## VCrTe4 (Imma, No. 74), at 2 gigapascals
HSE06 results
computed VBM–CBM gap: 0.0 eV

## polar orthorhombic HfO2 (Pca21, No. 29)
HSE06@PBE results
computed VBM–CBM gap: 6.3 eV
measured: HfO2 (phase not stated): band gap 5.5 eV (approximate)

## Na2MoO4 (Fd-3m)
LDA results
computed VBM–CBM gap: 4.5 eV
measured: optical gap 4.57 eV (absorption edge from [F(R)hv]^2 plot, UV-Vis diffuse reflectance)

## Hf2ScLaO7 (C2, No. 5), C2 ordering, 100% unlike pairs
HSE06 results
computed VBM–CBM gap: 5.7 eV

## Cd2AsCl (P3m1), +2.4% biaxial strain in the (0001) plane
LDA results
computed VBM–CBM gap: 0.0 eV

## ordered Ge0.5Si0.5O2 (P21, No. 4), -0.75% (001) biaxial strain
PBE results
computed VBM–CBM gap: 4.0 eV

## Ti2ZrPb3O9 (Pmm2, No. 25)
SCAN results
computed VBM–CBM gap: 2.5 eV

## ordered HfSe0.5Te1.5 (Pm, No. 6)
r2SCAN results
computed VBM–CBM gap: 0.0 eV

## ordered Hf0.5Zr0.25Ti0.25O2 (P-4m2, No. 115)
GW (G₀W₀@PBE) results
computed VBM–CBM gap: 4.0 eV

## ordered Mg0.5Zn0.5F2 (Cmmm, No. 65)
HSE06@PBE results
computed VBM–CBM gap: 7.7 eV

## wurtzite GaP (P63mc, No. 186), uniaxially strained by +1% along [1-100]
GW (G₀W₀@PBE) results
computed VBM–CBM gap: 2.0 eV
measured: GaP (P63mc): band gap 2.19 eV (nanostructure, film, 10 K, photoluminescence excitation)

## brownmillerite-type In2Sr2O5
HSE06 results
computed VBM–CBM gap: 2.3 eV

## ordered Mg0.5Zn0.5O (P3m1, No. 156), uniaxially strained by +2.4% along [0001]
GW (G₀W₀@PBE) results
computed VBM–CBM gap: 3.3 eV
measured: Mg0.5Zn0.5O (alloy): band gap 4.5 eV (film)

## ordered AlP0.5Sb0.5 (P-4m2, No. 115)
r2SCAN results
computed VBM–CBM gap: 1.0 eV

## K2NiF4-type SnBa2O4, -3.6% (001) biaxial strain
vdW-DF-C09 results
computed VBM–CBM gap: 2.6 eV

## PtNi5Ge2Si4 (Pm)
PBEsol results
computed VBM–CBM gap: 0.0 eV

## ordered Ga0.5Al0.5Sb (P3m1, No. 156)
PBEsol0 results
computed VBM–CBM gap: 1.3 eV

## ordered Sn0.5Ge0.25Si0.25O2 (P2/m, No. 10)
HSE06 results
computed VBM–CBM gap: 3.3 eV

## GaAlAsSb (P3m1), at 1.5 GPa
PBEsol+D3(BJ) results
computed VBM–CBM gap: 0.4 eV

## ordered CdZr0.5Ti0.5O3 (R3, No. 146)
PBE0 results
computed VBM–CBM gap: 4.6 eV

## ordered In0.75Al0.25N (R3m, No. 160)
RPBE results
remark: doubtful: the gap is so narrow that the bands may be crossed or inverted
computed VBM–CBM gap: 0.1 eV

## zincblende ZnO, -1% (111) biaxial strain
HSE06 results
computed VBM–CBM gap: 2.3 eV
measured: unstrained ZnO (zinc blende, F-43m): band gap 3.27 eV

## Hf2S (P63/mmc), at 8 GPa
r2SCAN results
computed VBM–CBM gap: 0.0 eV

## anhydrite-type NaO4Cl
PBE0@PBE results
computed VBM–CBM gap: 8.5 eV

## ordered SnS0.6Se1.4 (Cm, No. 8), +0.8% (010) biaxial strain
B3LYP results
computed VBM–CBM gap: 1.6 eV

## V4ZrN5 (R-3m, No. 166)
AM05 results
computed VBM–CBM gap: 0.0 eV

## Mg2BaSb2 (P-3m1, No. 164)
PBE0@PBE results
computed VBM–CBM gap: 2.0 eV

## ordered W0.5Mo0.5SSe (P3m1, No. 156)
r2SCAN+rVV10 results
computed VBM–CBM gap: 0.8 eV
measured: W0.5Mo0.5SSe (alloy, P63/mmc): optical gap 1.74 eV (nanostructure, UV-Vis absorbance)

## SnSO5 (Pnma, No. 62)
PBE results
remark: doubtful
computed VBM–CBM gap: 0.3 eV

## SnSi3O8 (C2/m)
HSE06@PBE results
computed VBM–CBM gap: 5.0 eV

## SnMgAu2La2 (P3m1, No. 156)
PBEsol results
computed VBM–CBM gap: 0.0 eV

## LiSbTi2S6 (R3, No. 146), uniaxially strained by +1.5% along [0001]
GW (G₀W₀@PBE) results
computed VBM–CBM gap: 1.3 eV